DFT results

With PBEsol, we obtain for Ti3Cu (Pm-3n) (at the lattice parameters of Ti3Pd) (remark: doubtful: the average over energy may be far from the value at the Fermi level itself, and can even change the other way) a mean density of states in a window of roughly ±0.2 eV centred on EF of 1.301 states/eV per atom.
Calculations on fct FePt (external pressure of 3 GPa) with r²SCAN yield a mean density of states in a window of roughly ±0.2 eV centred on EF of 0.601 states/eV per atom, a Fermi velocity averaged over the Fermi surface of 5.497 10⁵ m/s, a spin polarization near the Fermi level of -55.33 % and a maximum local spin moment of 3.279 Bohr magnetons. Experimentally, FePt (P4/mmm) has an ordered moment of 2.8 μB (for Fe, by neutron diffraction, on a bulk sample).
With PBEsol, we obtain for ZnScSe2 (P4/mmm) (at the lattice parameters of MgScSe2) a mean density of states in a window of roughly ±0.2 eV centred on EF of 0.423 states/eV per atom, a Fermi velocity averaged over the Fermi surface of 6.370 10⁵ m/s, a polarization-averaged intraband plasma energy of 4.981 eV, an intraband plasma energy for polarisation parallel to the basal plane of 5.279 eV, an ωp ∥ c of 4.322 eV and a directionally averaged resistivity–mean free path product of 13.98 10⁻¹⁶ Ω m².
Calculations on NbMo2Se2Te4 (P3m1) with optB88-vdW yield a mean density of states in a window of roughly ±0.2 eV centred on EF of 0.492 states/eV per atom.
Calculations on CaAg2Ge2 (I4/mmm) (uniaxial strain ∥ [110]: +1%) with LDA yield a mean density of states in a window of roughly ±0.2 eV centred on EF of 0.299 states/eV per atom.
With HSE06, we obtain for Ca2LaS3 (P-3m1) a mean density of states in a window of roughly ±0.2 eV centred on EF of 0.220 states/eV per atom.
Calculations on BaLaCu2Bi2 (P-3m1) with HSE06 yield a mean density of states in a window of roughly ±0.2 eV centred on EF of 0.460 states/eV per atom, a GH of 30.28 GPa, a Hill-averaged Young's modulus of 75.78 GPa, an elastic modulus C11 of 103.4 GPa, an elastic modulus C12 of 31.70 GPa and an elastic modulus C13 of 32.37 GPa.
Calculations on VIr3 (P63/mmc) with MS-B86bl (remark: doubtful) yield a mean density of states in a window of roughly ±0.2 eV centred on EF of 0.357 states/eV per atom.
Calculations on HfNb2 (Cmmm) (at the lattice parameters of TaNb2) with MS1 yield a mean density of states in a window of roughly ±0.2 eV centred on EF of 1.388 states/eV per atom.
With r²SCAN, we obtain for Cd4SnSe3Te2 (R3m) a mean density of states in a window of roughly ±0.2 eV centred on EF of 0.165 states/eV per atom.
With r²SCAN, we obtain for Ag2Cu3Al2 (C2/m) a mean density of states in a window of roughly ±0.2 eV centred on EF of 0.247 states/eV per atom.
Calculations on HfZr3Zn2 (P4mm) (at the lattice parameters of HfZr3Cu2) with HSE06 yield a mean density of states in a window of roughly ±0.2 eV centred on EF of 0.633 states/eV per atom.
Calculations on In2S (Cmcm) (under biaxial strain of -1.5% in the (001) plane) with HSE06 yield a mean density of states in a window of roughly ±0.2 eV centred on EF of 0.153 states/eV per atom and a mean biaxial stress (tension positive) of -1.988 GPa.
Calculations on SrMgPdGe2 (I-4m2) (+4.5% shear strain between [100] and [001]) with HSE06 yield a mean density of states in a window of roughly ±0.2 eV centred on EF of 0.270 states/eV per atom, a strain energy Es of 7.152 meV/atom and a shear stress of 2.368 GPa.
Calculations on Ti2WAl (P4/mmm) with r2SCAN-L yield a mean density of states in a window of roughly ±0.2 eV centred on EF of 0.596 states/eV per atom and a Fermi velocity averaged over the Fermi surface of 3.937 10⁵ m/s.
Calculations on PdAu5 (Cmmm) with PBEsol+SOC yield a mean density of states in a window of roughly ±0.2 eV centred on EF of 0.337 states/eV per atom.
Calculations on VB2 (R-3m) (uniaxial strain ∥ [0001]: +0.8%) with WC yield a mean density of states in a window of roughly ±0.2 eV centred on EF of 0.204 states/eV per atom.
With r²SCAN, we obtain for Sc2Co2Al (Immm) a mean density of states in a window of roughly ±0.2 eV centred on EF of 0.780 states/eV per atom.
With LDA, we obtain for W5Pb (Cmmm) a mean density of states in a window of roughly ±0.2 eV centred on EF of 0.759 states/eV per atom.
With r2SCAN+D3(BJ)+SOC, we obtain for LaMnSi (P4/nmm) a mean density of states in a window of roughly ±0.2 eV centred on EF of 0.561 states/eV per atom, a maximum local spin moment of 2.474 Bohr magnetons and a maximum absolute local orbital moment of 0.004 Bohr magnetons. Measurements on it find an ordered moment of 3.27 μB (powder, for Mn, 1.4 K, neutron diffraction).
With AM05, we obtain for SrAu4Sb (F-43m) a mean density of states in a window of roughly ±0.2 eV centred on EF of 0.339 states/eV per atom.
With HSE06, we obtain for Ta3Ru (Pm-3n) a mean density of states in a window of roughly ±0.2 eV centred on EF of 0.478 states/eV per atom.
Calculations on CdLa3O (Pm-3m) (+1% uniaxial strain along [110]) with r2SCAN+D3(BJ) (remark: doubtful) yield a mean density of states in a window of roughly ±0.2 eV centred on EF of 0.612 states/eV per atom.
With LDA, we obtain for PtCo2Al (I-4m2) a mean density of states in a window of roughly ±0.2 eV centred on EF of 1.081 states/eV per atom, a Fermi velocity averaged over the Fermi surface of 2.207 10⁵ m/s, a spin polarization near the Fermi level of -53.18 % and a maximum local spin moment of 1.418 Bohr magnetons.